Computed values

Within vdW-DF, NaKCoF4 (sodium potassium cobalt fluoride) [I4mm] (in the unit cell of NaKMnF4) is found to have a magnetization M of 0.43 μB per atom.
K5SeCl3 [P-62m] was studied in HSE06@PBE, where its calculated minimum direct band gap equals 1.665 eV.
Within LDA, portlandite (CaH2O2) is found to have a directionally averaged hole effective mass (harmonic mean) of 1.098 m₀, a shear modulus (VRH average) of 25.56 GPa, an isotropic Young's modulus in the Voigt–Reuss–Hill (VRH) scheme of 65.64 GPa, a C11 of 120.1 GPa and a C12 of 42.02 GPa. Measurements on CaH2O2 (P-3m1) find a shear modulus of 20.9 GPa (single crystal, Brillouin scattering), a Young's modulus of 38 GPa, a C11 of 102 GPa (single crystal, Brillouin scattering) and a C12 of 36.18 GPa (portlandite).
GeSi4C5 [I-4m2] was studied in PBEsol, where its calculated band gap E_g equals 1.26 eV.
Au4NF [P-43m] was studied in r2SCANh, where its calculated band gap E_g equals 0.63 eV.
Within optB88-vdW, TiRh [Pm-3m] (on the lattice of FeRh) is found to have an average DOS within approximately ±0.2 eV of the Fermi level of 1.345 states/eV per atom and a mean Fermi velocity ⟨v_F⟩ of 3.605 10⁵ m/s.
Within GFN1-xTB (tight binding), ScB5P6 [P-62m] is found to have a mean atomic volume of 15.4 Å³/atom.
Within SCAN, Sn2ZrTiO6 [R3m] (remark: doubtful: it includes the strain energy of another functional's geometry) is found to have an E − E(Amm2) of -26.90 meV atom⁻¹.
SnSiO4 [P-421m] (+1.5% biaxial strain in the (001) plane) was studied in rigid-ion Morse (force field), where its energy difference ΔE with respect to the unstrained lattice equals 5.983 meV atom⁻¹ and its mean in-plane stress (negative in compression) equals 6.064 GPa.
Within vdW-DF2, the Co-Ag compound Co3Ag [P-6m2] (remark: doubtful: it includes the strain energy of another functional's geometry) is found to have a formation energy from the elements of 0.39 eV atom⁻¹.
RbMg4YAs4 (rubidium magnesium yttrium arsenide) [P2/m] was studied in MACE-MPA-0 (machine-learned potential), where its mean atomic volume equals 24.9 Å³/atom.
AgNaS [Cmcm] was studied in PET-OMAD-S (machine-learned potential), where its formation energy from the elements equals -0.57 eV atom⁻¹.
SnSi3C2Ge2 [Cm] was studied in PET-MAD-S 1.6 (machine-learned potential) (remark: doubtful: it relaxed to a cell whose proportions differ from the given one's by over 8%; without LO-TO splitting), where its highest-frequency Γ mode without LO–TO splitting equals 750 cm^-1.
Ga2SeS [Pmn21] was studied in PBE, where its calculated minimum direct band gap equals 1.585 eV.
Within PBE, Mo2Rh [Fm-3m] is found to have a mean atomic volume of 17.9 Å³/atom.
La2CoHfO6 (lanthanum cobalt hafnium oxide) [P4/mmm] was studied in PBEsol (remark: doubtful), where its spin polarisation of the electronic states near the Fermi level equals -20.77 % and its maximum local spin moment equals 0.458 μB.
Within r2SCAN, ScPb2TaO6 (scandium lead tantalum oxide) [Pmm2] (-3% axial strain along [100] at fixed cross-section) is found to have a directionally averaged hole effective mass (harmonic mean) of 0.513 m₀, an energy difference ΔE with respect to the unstrained lattice of 12.83 meV atom⁻¹ and a σ_uniaxial (tensile > 0) of -9.745 GPa.
Y2NBr3 [Ibam] (at 3 GPa) was studied in PBE0@PBE, where its calculated minimum direct band gap equals 5.071 eV.
Within PBE+D4, rock-salt LiCl (+2% biaxial strain parallel to (001)) is found to have a calculated band gap E_g of 6.28 eV. In experiments on unstrained LiCl (rock salt, Fm-3m), the band gap is 9.4 eV (mostly low-temperature values).
Sn2GeSi3N8 [Pm] (+1.2% [001] uniaxial strain) was studied in HSE06@PBE, where its calculated band gap E_g equals 3.20 eV.
the Nb-Ni-Al compound NbNi9Al2 [P4/mmm] (+0.75% [100] uniaxial strain) was studied in PBEsol, where its mean atomic volume equals 11.2 Å³/atom.
Janus SnSSe was studied in PBE+D3(BJ), where its ρ equals 5.291 g/cm^3, its mean distance to the closest neighbouring atom equals 2.643 Å, its unit-cell edge length a equals 3.754 Å, its c-axis lattice parameter equals 5.909 Å and its mean distance d_avg of the 6 nearest atoms from the Sn site equals 2.657 Å.
As2S3 [C2/m] was studied in PBE+D3(BJ), where its calculated minimum direct band gap equals 1.025 eV. Measurements on As2S3 (phase not stated) find a smallest direct gap of 2.8 eV (single crystal, absorption).
Within LAK, the Sr-Bi compound Sr4Bi3 [I-43d] (+2.4% [111] uniaxial strain) (remark: doubtful) is found to have an average DOS within approximately ±0.4 eV of the Fermi level of 0.553 states/eV per atom.
Within LDA, WSO6 [P6/mmm] is found to have a mean atomic volume of 12.5 Å³/atom.
Within LAK, WC-type TaN (-3% biaxial strain parallel to (0001)) is found to have a mean atomic volume of 10.5 Å³/atom. When unstrained TaN (P-6m2) is measured, the volume is 10.78 Å³/atom (diffraction).
tetragonal PbTiO3 [P4mm] was studied in LDA, where its directionally averaged hole effective mass (harmonic mean) equals 0.445 m₀.
Within PBE, tetrarooseveltite (BiAsO4) is found to have a directionally averaged hole effective mass (harmonic mean) of 1.051 m₀.
TiSi2GeO8 [P-1] was studied in PBEsol, where its mean atomic volume equals 8.8 Å³/atom.
Within LAK, cubic antiperovskite Mn3ZnC (treated as non-magnetic) (remark: doubtful: it includes the strain energy of another functional's geometry) is found to have a total energy relative to the ferromagnetically initialized calculation of 1164 meV per Mn atom.
Within PBE, Ba3ZrSn2O9 (barium zirconium tin oxide) [Cmmm] (biaxially strained by -2.25% in the (001) plane, cell otherwise fixed) is found to have a CBM effective mass of 0.32 m₀.
Within PBE, SiC7 [P-43m] (biaxially strained by +2% in the (001) plane, cell otherwise fixed) is found to have a static k value of 7.2.